At the DFT-PBEsol level, Zn<sub>36</sub>Nd<sub>6</sub>Ba<sub>11</sub>Na (Imm2, orthorhombic) shows a volume of 23.8 Å³/atom.
Measurements on Ti2N (I41/amd) find a volume of 12.58 Å³/atom (diffraction). At the DFT (r2SCAN) level, δ′-dititanium nitride shows a volume of 12.6 Å³/atom.
At the DFT (r2SCAN) level, InCuRh<sub>2</sub> (P4/mmm, tetragonal) (treated as non-magnetic) shows a volume of 14.6 Å³/atom.
At the DFT (r2SCAN) level, Co3Ni (Pm-3m) shows a volume of 10.7 Å³/atom.
According to r2SCAN+rVV10, CsPO<sub>3</sub> (cesium metaphosphate) (Pbcm, orthorhombic) has a volume of 20.3 Å³/atom.
According to DFT (r2SCAN), Np<sub>2</sub>CeLaO<sub>6</sub> (Pm, monoclinic) has a volume of 15.7 Å³/atom.
At the r2SCAN+rVV10 level, Hg<sub>2</sub>S (Pnma, orthorhombic) shows a volume of 25.5 Å³/atom.
According to r2SCANh, Ta<sub>2</sub>YbBa<sub>3</sub>O<sub>9</sub> (P-3m1, trigonal) (treated as non-magnetic) has a volume of 14.7 Å³/atom.
At the r2SCAN+rVV10 level, CuLi<sub>2</sub> (Ibam, orthorhombic) shows a volume of 16.4 Å³/atom.
At the DFT-PBE level, orthorhombic TcSrO<sub>3</sub> shows a volume of 12.6 Å³/atom.
According to DFT (r2SCAN), SnZn<sub>4</sub>CuRh<sub>2</sub> (R3m, rhombohedral) has a volume of 14.2 Å³/atom.
According to DFT (r2SCAN), LiSiON (Iba2, orthorhombic) has a volume of 9.9 Å³/atom.